We ran r²SCAN on CrMoPAs₃ (No. 8) and found that its formation energy is -0.22 eV per atom. We ran GGA-PBEsol on MoTi₃NiSi₇ (No. 25) and found that its formation energy is -0.24 eV per atom. We ran AM05 on W₂CoNiSi₂ (No. 166) (remark: doubtful: it includes the strain energy of another functional's geometry) and found that its formation energy is 0.13 eV per atom. We ran MACE-MPA-0 (machine-learned potential) on Hf₅MoCu₂ (No. 139) and found that its formation energy is -0.04 eV per atom. When La3ScSb5 (P63/mcm) is calculated with PET-OMat-S (machine-learned potential), the formation energy is -1.09 eV per atom. We ran PET-OMat-S (machine-learned potential) on wurtzite InAs (P63mc) and found that its formation energy is -0.23 eV per atom. In the lab, InAs (F-43m) shows a formation enthalpy of -58.6 kJ/mol, or -0.304 eV/atom (298 K). When ilmenite CdTiO₃ is calculated with LDA (remark: doubtful: it includes the strain energy of another functional's geometry), the formation energy is -2.56 eV per atom. As measured, it has a formation enthalpy of -1231 kJ/mol, or -2.551 eV/atom (298 K, Barin's thermochemical tables). We ran r²SCAN on Nb₃Pt₃Ge₂Si (No. 189) (remark: doubtful: it includes the strain energy of another functional's geometry) and found that its formation energy is -0.62 eV per atom. We ran AM05 on Ti₂Co₃Cu (No. 166) (remark: doubtful: it includes the strain energy of another functional's geometry) and found that its formation energy is -0.18 eV per atom. We ran LDA on LaMnTiGe₂ (No. 119) and found that its formation energy is -0.59 eV per atom. When PtNi₃ (No. 139) is calculated with PET-OMat-S (machine-learned potential), the formation energy is -0.08 eV per atom. We ran SCAN on Ga₂Si₄O₁₁ (No. 2) (remark: doubtful: it includes the strain energy of another functional's geometry) and found that its formation energy is -2.72 eV per atom.